* BiTeI in No. 156: r2SCAN0 computed minimum direct band gap 2.64 eV [experiment: BiTeI (P-3m1): band gap = 0.38 eV]
* CaAlSiN3 in No. 9, r²SCAN-relaxed geometry: HISS computed minimum direct band gap 5.47 eV [experiment: CaAlSiN3 (orthorhombic, Cmc21): band gap = 4.91 eV]
* rock-salt CaO in No. 225, r²SCAN-relaxed geometry: QSGW with the vertex computed minimum direct band gap 7.77 eV [experiment: smallest direct gap = 6.88 eV (NaCl structure, 2 K, at X)]
* Na2Ti6O13 in No. 12: HSEsol computed minimum direct band gap 4.74 eV [experiment: band gap = 3.5 eV (powder)]
* YAG (Y3Al5O12): vdW-DF3-opt2 computed minimum direct band gap 4.53 eV [experiment: optical gap = 6.5 eV (295 K, absorption onset)]
* defect chalcopyrite CdIn2Te4: PBEsol computed minimum direct band gap 0.80 eV [experiment: smallest direct gap = 1.25 eV]
* CsTmCdTe3 in Cmcm: HSE06+D3 (remark: 4f levels left out) computed minimum direct band gap 2.18 eV [experiment: band gap = 2.01 eV (orthorhombic)]
* Ag6Mo10O33 in No. 2: revPBE+D3 (remark: D3 may have made this false) computed minimum direct band gap 1.86 eV
* CsLu7S11 in No. 64: r2SCANh computed minimum direct band gap 2.96 eV
* orthorhombic Ta3N5, r²SCAN-relaxed geometry: HISS computed minimum direct band gap 3.07 eV
* CaF2 in No. 225: PBE0 computed minimum direct band gap 10.39 eV [experiment: smallest direct gap = 11.7 eV (fluorite, single crystal, Γ15-Γ1 interband transition, above exciton peak, reflection spectra)]
* γ-CuCl, r²SCAN-relaxed geometry: PBE0 computed minimum direct band gap 3.12 eV [experiment: band gap = 3.4 eV (direct)]